Computed values

Calculations on Sn₂Ag₂Ba (I4/mmm) with r2SCAN yield a volume of 27 A^3/atom. Measurements on it find a volume of 26.26 Å³/atom (diffraction).
Calculations on ScAu (Pm-3m) with PBE yield a volume of 20 A^3/atom. Experiment gives ScAu (Pm-3m) a volume of 19.14 Å³/atom (diffraction).
With r2SCAN, we obtain for AlB2-type MnB2 (P6/mmm) a maximum local magnetic moment of 2.90 μB, a saturation magnetization of 0.00 T, a Fermi-level spin polarization magnitude of 0.0 % and an energy by which FM order is favored over the best competing order of -212 meV per magnetic atom. In experiments on it, the ordered moment is 2.6 μB (for Mn, 77 K) and the saturation moment per atom is 0.0833 μB (AlB2 type, bulk magnetic measurements).
With r2SCAN, we obtain for Ru₂FeSr₃O₉ (P4/mmm) a calculated density of 6.09 g/cc, a decomposition energy (negative if stable) of 29 meV per atom, a cohesive energy (E_coh) of 5.35 eV atom⁻¹ and a density of states at the Fermi level of 0.15 per eV per atom.
With HSE06, we obtain for AgTl₂BSe₄ (Cm) a computed minimum vertical gap between the valence and conduction bands of 1.75 eV.
With r2SCAN+rVV10, we obtain for NiAl2S4 (P-3m1) a maximum local magnetic moment of 1.44 μB, a saturation magnetization of 0.17 T and an energy by which FM order is favored over the best competing order of 0.0 meV per magnetic atom.
With the RPA on formation and cohesion (on PBEsol's orbitals), we obtain for InY₂As (Cmcm) (remark: from fcc In and grey As) a RPA energy of formation ΔEf of -1.09 eV atom⁻¹.
Calculations on GaAgI₄ (P-42c) with r2SCAN yield a volume of 42 A^3/atom.
Calculations on Ta3Ge (I-4) with r2SCAN yield a computed VBM–CBM gap of 0.0 eV. Measurements on Ta3Ge (A15 (Cr3Si type), Pm-3n) find a band gap of 0 eV (a metal, no gap).
With r2SCAN+rVV10, we obtain for UK₂O₄ (I4/mmm) a total magnetic moment per atom of 0.0 μ_B/atom.
Calculations on VKO₂ (I-42d) with r2SCAN yield a total magnetic moment per atom of 0.5 μ_B/atom.
With r2SCAN, we obtain for BiPb₂Ba (R-3m) a ΔEf of -0.5 eV atom⁻¹.
With r2SCAN+U, we obtain for Fe₉Co₃O₁₆ (P2) a volume of 11 A^3/atom.
With HSE06 with spin-orbit coupling, we obtain for PtRbCs (Pnma) a direct–fundamental bandgap difference ΔEg in HSE06 with SOC of 0.02 eV.
With r2SCAN+U, we obtain for VRb₂F₄ (I4/mmm) a total magnetic moment per atom of 0.0 μ_B/atom.
Calculations on Ta₄FeCoO₁₂ (Cmmm) with r2SCAN+U yield a volume of 12 A^3/atom.
Calculations on BiB2O3F3 (P1) with HSE06 yield a ΔEf of -2.5 eV atom⁻¹.
Calculations on Eu2MgCl6 (P-3) with r2SCAN yield a total magnetic moment per atom of 1.6 μ_B/atom.
With r2SCAN+rVV10, we obtain for CsSnI3 (Pnma) a volume of 46 A^3/atom. When it is measured, the volume is 43.59 Å³/atom (300 K, diffraction).
Calculations on Hf₂KSe₆ (Immm) with r2SCAN yield a computed VBM–CBM gap of 0.0 eV.
With PBE, we obtain for Ta₅Ce₂O₉ (P4/mmm) a ΔEf of -2.4 eV atom⁻¹.
Calculations on Mn₂NaO₄ (Pm) with r2SCAN+U yield a calculated density of 4.69 g/cc.
Calculations on Ru2Se3S (P21) with r2SCAN+rVV10 yield a total magnetic moment per atom of 0.0 μ_B/atom.
Calculations on OsWTa₂Ge₂ (C2) with r2SCAN yield a calculated density of 15.48 g/cc, a cohesive energy (E_coh) of 6.81 eV atom⁻¹ and a density of states at the Fermi level of 0.49 per eV per atom.